First-principles data

Pb2 Se1 Te1(101) surface (P4/nmm), 8.4-Å-thick slab by HSE06 -> calculated band gap 1.02 eV; vs experiment: bulk PbSe0.5Te0.5 (alloy, Fm-3m): band gap = 0.3 eV (300 K, optical gap)
Al1 In2 Sb3 (Pmmn) by HISS -> calculated band gap 0.00 eV
Pd8InSn2 (Immm) by HSEsol -> calculated band gap 0.00 eV
Cu3Nb2O8 (P-1) by vdW-DF2 (remark: not the ground state) -> calculated band gap 0.00 eV; vs experiment: Cu3Nb2O8 (P-1): band gap = 2.5 eV (film, 145 nm, 295 K, UV-vis absorption edge)
Al1 Pd1 Sr2 (R3m) by SG4 -> calculated band gap 0.00 eV
lanthanum tantalate (I4_1/a) by HSEsol -> calculated band gap 6.26 eV
Al1 Cu2 Ni3(0001) surface (P-3m1), 6.2-Å-thick slab by HSE06 -> calculated band gap 0.00 eV
Hf1 Ir1 Mn1 Rh1(110) surface (F-43m), 6.6-Å-thick slab by HSE06 -> calculated band gap 0.00 eV
Al2 Ga1 In3 P6 (Cm) by evGW0@r2SCAN -> calculated band gap 2.32 eV
Au2 Ga1 La1 Zn1 (F222) by HSE06 -> calculated band gap 0.00 eV
Cd2 Se1 Te7 Zn6 (Pmm2) by LDA -> calculated band gap 0.56 eV
Be1 Li2 Sn1 (F-43m) by PBEsol+D3(BJ) -> calculated band gap 0.00 eV
Hf5 In1 Ru4(110) surface (P4/mmm), 9.0-Å-thick slab by HSE06 -> calculated band gap 0.00 eV
Ac1 Br1 F1 I1 (R3m) by HSEsol -> calculated band gap 4.46 eV
Al1 In2 N3(11-20) surface (P-3m1), 9.4-Å-thick slab by LDA -> calculated band gap 0.00 eV
Nb2 Ni1(100) surface (I4/mcm), 12.3-Å-thick slab by OFR2 -> calculated band gap 0.00 eV
Al1 C1 Mo1 Ti1(11-20) surface (P6_3mc), 7.5-Å-thick slab by PBEsol -> calculated band gap 0.00 eV
Ge2 O5 Sr1 (P-1) by HSE06 -> calculated band gap 4.29 eV
CaAu2Si2 (I4/mmm), (100) surface, 8.6 Å film by HSE12+SOC -> calculated band gap 0.00 eV
Ca1 Mg2 Rh1(010) surface (Pnma), 11.7-Å-thick slab by HSE06 -> calculated band gap 0.00 eV
SnSSe (C2/m) by HSEsol -> calculated band gap 1.51 eV; vs experiment: SnSSe (alloy, P-3m1): band gap = 1.59 eV (nanostructure, diffuse reflectance)
Hf3 Rh1 S6(11-20) surface (R-3), 9.1-Å-thick slab by HSE06 -> calculated band gap 0.00 eV
Al1 Fe3 In1 Si3 (P-1) by LDA (remark: doubtful: the gap is so narrow that the bands may be crossed or inverted) -> calculated band gap 0.11 eV
Al3 Au1 Si2 Y3 (P-62m) by mBEEF -> calculated band gap 0.00 eV
Nb1 Ta4 W5 (Cmmm) by HSE06 -> calculated band gap 0.00 eV
dinickel boride (Pnma) by HSE12 -> calculated band gap 0.00 eV; vs experiment: Ni2B (I4/mcm): band gap = 0 eV (metallic, no gap)
Br2 I2 In2 Sn1(110) surface (C2/m), 12.4-Å-thick slab by HSE06 -> calculated band gap 2.40 eV
Rh3GeBi2 (Cmc21), (100) surface, 11.6 Å film by MS-PBEl -> calculated band gap 0.00 eV
Nb3 Ta10(010) surface (P-1), 16.2-Å-thick slab by r2SCAN -> calculated band gap 0.00 eV
Ge1 Ru2 Si1 Y1 (I4mm) by HSE06 -> calculated band gap 0.00 eV
In1 Pd2 Sb1 Zr2 (I-42d) by PBE0 -> calculated band gap 1.27 eV
Al1 Si1 Ta1, (0001)-oriented film, thickness ~11 Å, In replacing the outermost Al atoms by r2SCAN -> calculated band gap 0.00 eV